DFT results

## MgSnTe2 (space group P3m1)
GGA-PBEsol results
elastic Debye temperature: 158.4 K

## Bi3Zn4Cs (space group P4/mmm, tetragonal)
PET-MAD-S 1.6 (machine-learned potential) results
volume: 30 Å³/atom

## CuSr2S3 (space group Immm, orthorhombic), lattice parameters set to Ba2CuS3 values
r²SCAN+SOC results
density of states within about 0.2 eV of the Fermi level: 0.124 states/eV per atom

## Al3BP4 (space group R3m)
r²SCAN results
volume: 18 Å³/atom

## Mo3WSe4Te4 (space group P3m1, trigonal)
revPBE0+SOC results
computed smallest direct gap: 1.144 eV

## GaAlTa8Ge2 (space group P422, tetragonal), under biaxial strain of -1.2% in the (001) plane
TASK results
density of states within about 0.4 eV of the Fermi level: 0.485 states/eV per atom

## Mg2ThS4 (space group Cmmm)
GGA-PBEsol results
lowest optical phonon at the zone centre (negative if imaginary): 52.98 cm⁻¹
mean electronic relative permittivity: 6.099
long-wavelength refractive index (mean over directions): 2.470

## Mo3TiC2Sn2 (space group P3m1, trigonal)
HSE results
density of states within about 0.2 eV of the Fermi level: 0.401 states/eV per atom

## AlGaCu2SeS3 (space group P1, triclinic)
r²SCAN+D3(BJ) results
remark: doubtful: it includes the strain energy of another functional's geometry
energy of mixing from Cu2GaAlSe4 and Cu2GaAlS4 in the I-4 structure: 4.619 meV/atom

## MoLuO4Cl (space group P-1, triclinic), under biaxial strain of +1% in the (001) plane
r²SCAN results
lattice constant a: 5.942 Å
lattice constant b: 6.530 Å
lattice constant c: 6.808 Å
density: 5.193 g/cm³
mean distance to the nearest neighbour: 1.962 Å
shortest distance from Cl to its first shell of neighbours: 2.685 Å
observed: MoLuO4Cl (P-1): a = 5.914, c = 6.814 Å (on the paper's own axes)

## chalcopyrite AgAlS2 (space group I-42d)
HLE17 results
computed band gap: 3.1 eV
observed: band gap = 3.13 eV (single crystal, room-temperature gap)

## WCrCl4F2 (space group P-1, triclinic)
HSE results
remark: doubtful
computed band gap: 0.8 eV

## TiCu2Ag (space group I-4m2, tetragonal)
HSE results
computed band gap: 0.0 eV

## ZnAgCuSiSe4 (space group I-4, tetragonal)
sX-LDA results
volume: 22 Å³/atom

## Zn3HgMgS5 (space group R3m, rhombohedral)
GGA-PBEsol results
formation energy: -0.8 eV/atom

## GaTiSi (space group Cmcm, orthorhombic), +1.6% uniaxial strain parallel to [010]
PBEsol+DMFT results
largest lasting moment of a d shell in the paramagnet: 0.111 μB
largest instantaneous moment of a d shell: 1.637 μB
mass enhancement of the quasiparticles: 1.128

## In2CuAu (space group Amm2)
HISS results
remark: doubtful: it relaxed to a cell whose proportions differ from the given one's by over 8%
volume: 20 Å³/atom

## Mg3BN3 (space group P4/mmm, tetragonal)
DFT-LDA results
remark: without LO-TO splitting
highest zone-center phonon: 1768 cm-1

## Hg2Cd3S5 (space group R3m, rhombohedral), -3% uniaxial strain parallel to [0001]
CAM-B3LYP results
computed smallest direct gap: 3.622 eV
energy relative to the unstrained cell: 5.675 meV/atom
uniaxial stress, positive in tension: -2.296 GPa

## NbTiB4 (space group Pmmm, orthorhombic), superlattice period 1 + 1
GGA-PBEsol results
volume: 9 Å³/atom

## V3Ta2TiN6 (space group P3m1, trigonal)
r²SCAN+D3(BJ) results
density of states within about 0.4 eV of the Fermi level: 0.310 states/eV per atom

## Al3InP4 (space group I-42m, tetragonal)
GFN1-xTB (tight binding) results
volume: 23 Å³/atom

## Zr2Se (space group P-3m1), on the lattice of Zr2S
GGA-PBEsol results
density of states within about 0.2 eV of the Fermi level: 0.457 states/eV per atom
mean Fermi velocity: 3.598 10⁵ m/s

## SrMgZn2Si2 (space group P-3m1)
HSE results
computed band gap: 0.0 eV

## LaYO2BrI (space group Imm2)
r²SCAN+D3(BJ)-ATM results
electron effective mass: 0.99 m_e

## Mn4CN (space group Fdd2)
r²SCAN results
magnetic moment: 1.7 μB/atom

## In3Tl2P3S3 (space group Pm, monoclinic)
HSE results
computed band gap: 1.0 eV

## CGe3Si8 (space group P3m1, trigonal)
GFN1-xTB (tight binding) results
remark: doubtful: so small a gap may close between the k-points
computed band gap: 0.0 eV

## GaClBr2 (space group P1, triclinic)
r²SCAN+D3(BJ) results
volume: 26 Å³/atom

## CuZr2As4 (space group P-4m2, tetragonal)
HSE results
computed band gap: 0.0 eV

## Ga2TeSe2 (space group Cm, monoclinic)
r²SCAN+D3(BJ) results
highest zone-centre vibration of the computed cell: 297.5 cm⁻¹

## CrVO4-type InPO4 (space group Cmcm)
GGA-PBEsol results
remark: without LO-TO splitting
highest zone-center phonon: 1086 cm-1